GGA-PBE gives Fe3Co [Pm-3m] (on the lattice of Fe3Pt) a N(E) within ~0.2 eV of E$_{F}$ of 1.338 states/eV per atom, a spin polarization near the Fermi level of -76.94 % and a maximum local spin moment of 2.729 μB. When Co (P63/mmc) is measured, the ordered moment is 1.71 μB (powder, for Co). GGA-PBEsol gives hcp Co [P6$_{3}$/mmc] a N(E) within ~0.2 eV of E$_{F}$ of 0.826 states/eV per atom, a Fermi-surface average of v$_{F}$ of 3.585 10⁵ m/s, a spin polarization near the Fermi level of -63.20 %, a maximum local spin moment of 1.675 μB and an E − E$_{bcc}$ of -117.0 meV atom⁻¹. GGA-PBEsol predicts that rhombohedral LaBiFe$_{2}$O$_{6}$ [R32] (at p = 7.5 GPa) (remark: doubtful) has a N(E) within ~0.2 eV of E$_{F}$ of 0.600 states/eV per atom and a spin polarization near the Fermi level of -60.00 %. MS2 predicts that Al2PSb [P4/mmm] has a N(E) within ~0.2 eV of E$_{F}$ of 0.496 states/eV per atom and a Fermi-surface average of v$_{F}$ of 5.801 10⁵ m/s. r²SCAN gives rhombohedral ZrCoGe$_{2}$Si$_{2}$ [R3m] (lattice fixed to that of TiCoGe$_{2}$Si$_{2}$) a N(E) within ~0.2 eV of E$_{F}$ of 0.246 states/eV per atom. GGA-PBEsol gives orthorhombic InAl$_{2}$N$_{2}$As [Imm2] a N(E) within ~0.2 eV of E$_{F}$ of 0.151 states/eV per atom. GFN1-xTB (tight binding) gives NbSi4C5 [I-4m2] a N(E) within ~0.2 eV of E$_{F}$ of 0.456 states/eV per atom, a G$_{VRH}$ of 90.03 GPa, a modulus of elasticity (Hill average) of 230.7 GPa, an elastic constant C$_{11}$ of 333.1 GPa, an elastic constant C$_{12}$ of 67.95 GPa and an elastic constant C$_{13}$ of 126.3 GPa. DFT-LDA gives rhombohedral CoNiSi$_{4}$ [R-3m] (biaxially strained by +1% in the (10-10) plane) a N(E) within ~0.2 eV of E$_{F}$ of 0.186 states/eV per atom. vdW-DF-cx predicts that trigonal Hf$_{3}$Nb$_{3}$C$_{4}$ [P3m1] has a N(E) within ~0.2 eV of E$_{F}$ of 0.619 states/eV per atom. GGA-PBE gives BaCuO2 [Cmcm] a N(E) within ~0.2 eV of E$_{F}$ of 0.171 states/eV per atom. revPBE predicts that a sheet of NbWS2Se2 (-0.8% biaxial strain in its plane) has a N(E) within ~0.2 eV of E$_{F}$ of 0.524 states/eV per atom. DFT-LDA gives hexagonal Ti$_{3}$Co$_{3}$GeSi$_{2}$ [P-62m] (at p = 3 GPa) a N(E) within ~0.2 eV of E$_{F}$ of 0.728 states/eV per atom.